[GGA-PBEsol] La₂NiZnSb₄ in No. 115, at a pressure of 8 GPa: volume = 22 Å³ per atom
[GGA-PBEsol] Mn₃Ge in No. 221: density of states within about 0.2 eV of the Fermi level = 1.121 states/eV per atom, mean Fermi velocity = 1.905 10⁵ m/s, spin polarisation near the Fermi level = 61.98 %, largest spin moment on one atom = 1.678 μB, energy relative to the P63/mmc structure = 22.42 meV/atom [experiment: Mn3Ge (D0_19, P63/mmc): ordered moment 2.4 μB (for Mn, 77 K, composition Mn3.4Ge)]
[GGA-PBE] HgCd₂S₃ in No. 186, cell parameters taken from HgZn₂S₃: calculated band gap = 0.7 eV
[DFT-LDA] NbGe2 in I4/mmm, on the lattice of NbSi2: mean distance to the nearest neighbour = 2.663 Å, mean distance from the Ge site to its 10 nearest neighbours = 2.679 Å
[SCAN] TiSi (titanium monosilicide) in No. 65 (remark: doubtful: it includes the strain energy of another functional's geometry): energy of formation = -0.5 eV per atom [experiment: TiSi (orthorhombic, Pnma): formation enthalpy -0.85 eV/atom]
[WC] hexagonal close-packed lanthanum: density of states within about 0.2 eV of the Fermi level = 1.852 states/eV per atom, mean Fermi velocity = 3.372 10⁵ m/s
[GGA-PBEsol] ZrCo₂ in No. 227, cell parameters taken from TiCo₂: mean distance to the nearest neighbour = 2.447 Å, mean distance from the Zr site to its 16 nearest neighbours = 2.743 Å
[HSEsol] GaCdInO₄ in No. 160, at a pressure of 7.5 GPa: calculated smallest direct gap = 2.310 eV
[WC] SiGe in P63/mmc (remark: doubtful: it includes the strain energy of another functional's geometry): energy of formation = 0.3 eV per atom
[r2SCAN+D3(BJ)] TeSe3 in P4/mmm, -0.8% uniaxial strain along [001]: volume = 24 Å³ per atom
[SevenNet-l3i5 (machine-learned potential)] InSc₃O₆ in No. 8: bulk modulus = 143 GPa
[GGA-PBE] HfZrGe2S8 in P422: density of states within about 0.4 eV of the Fermi level = 0.096 states/eV per atom
[GGA-PBE] B₂PN in No. 115 (remark: without LO-TO splitting): top optical phonon = 897 cm⁻¹
[GGA-PBE] B2 ruthenium aluminide, -2.4% isotropic strain within the (001) plane (remark: without LO-TO splitting): top optical phonon = 333 cm⁻¹
[TPSS] TiIrSi₂ in No. 26: energy of formation = -0.6 eV per atom
[SevenNet-0 (machine-learned potential)] CsCuO2 in Cmcm: energy of formation = -1.0 eV per atom
[GGA-PBE] SrTiO3 in P4mm: volume = 12 Å³ per atom [experiment: SrTiO3 (Pm-3m): volume 11.85 Å³/atom (diffraction)]
[r²SCAN] FeBC in No. 187: density of states within about 0.2 eV of the Fermi level = 0.211 states/eV per atom, mean Fermi velocity = 4.460 10⁵ m/s, spin polarisation near the Fermi level = -61.66 %, largest spin moment on one atom = 2.862 μB
[GGA-PBEsol] CoZnTe2 in P-3m1, -1.5% uniaxial strain along [11-20]: lattice constant a = 4.209 Å, lattice constant c = 5.159 Å, density = 8.051 g/cm³, mean distance to the nearest neighbour = 2.614 Å, shortest distance from Te to its first shell of neighbours = 2.648 Å, longest distance from Te to its first shell of neighbours = 2.834 Å
[GGA-PBEsol] ordered Ta₀.₅Nb₀.₅P in No. 25: volume = 16 Å³ per atom
[PET-MAD-S 1.6 (machine-learned potential)] KBiNb₂O₆ in No. 123: volume = 13 Å³ per atom
[SevenNet-l3i5 (machine-learned potential)] ordered Sn₀.₅Si₂Ge₁.₅C in No. 8, uniaxially strained by -1% along [001]: volume = 18 Å³ per atom
[r²SCAN] Ti₂CuAl in No. 123, sheared by +5.4% between the [001] and [110] axes: mean distance to the nearest neighbour = 2.658 Å, shortest distance from Ti to its first shell of neighbours = 2.593 Å, longest distance from Ti to its first shell of neighbours = 2.896 Å
[GGA-PBE] stannite CZTS (remark: doubtful: so small a gap may close between the k-points): calculated band gap = 0.1 eV